Simulation summary

YZr2Pt3 (P4/mmm) by PBEsol -> lattice parameter a 3.368 Å, unit-cell edge length c 10.15 Å, density 12.35 g/cc, average distance from each atom to its closest neighbor 2.853 Å, mean nearest-neighbour (NN) distance of platinum for a coordination number of 13 3.066 Å
BaCa2SeO6 (R-3), +1% biaxial strain in the (0001) plane by PBE0 (remark: without LO-TO splitting) -> ω_max(Γ) 703 cm^-1
CaInSe2 (P4/mmm) by r²SCAN -> second-order elastic constant C13 36.48 GPa, second-order elastic constant C33 81.97 GPa, second-order elastic constant C44 17.11 GPa, polycrystalline Poisson's ratio ν (Hill average) 0.313, longitudinal sound velocity vl (polycrystalline) 4.111 km s⁻¹, vt (polycrystal) 2.143 km s⁻¹
Al5As3Se3 (#25) by HSE12s+SOC -> calculated Eg 2.05 eV
Sc3Au2Zn intermetallic (#123) by r²SCAN -> second-order elastic constant C33 129.4 GPa, second-order elastic constant C44 59.22 GPa, polycrystalline Poisson's ratio ν (Hill average) 0.312, longitudinal sound velocity vl (polycrystalline) 4.308 km s⁻¹, vt (polycrystal) 2.253 km s⁻¹, Debye temperature derived from elastic moduli 280.9 K
Ti3Co2Ir3 intermetallic (#189) by HSE06 -> GH 82.51 GPa, Young's modulus (Voigt–Reuss–Hill average) 223.3 GPa, second-order elastic constant C11 412.5 GPa, second-order elastic constant C12 239.9 GPa, second-order elastic constant C13 156.4 GPa, second-order elastic constant C33 370.9 GPa
VReS3Se (#156), on the lattice of WReS3Se by rVV10 -> net magnetic moment μ 0.11 μB/atom
Cs2NaMoF6 (Fm-3m) by mBEEF -> average volume per atom 17.8 Å³ per atom
TeSbI (#156) by rVV10 -> E_f -0.42 eV per atom; vs experiment: TeSbI (C2/m): formation enthalpy = -55.9 kJ/mol (at 298 K, by electromotive force measurements)
AlBN2 (R3m) by N12-SX -> calculated Eg 4.18 eV
MgScIrRh (F-43m) by TPSS -> calculated Eg 0.00 eV
BeCd2S3 (beryllium cadmium sulfide) (#119) by LDA -> average volume per atom 20.1 Å³ per atom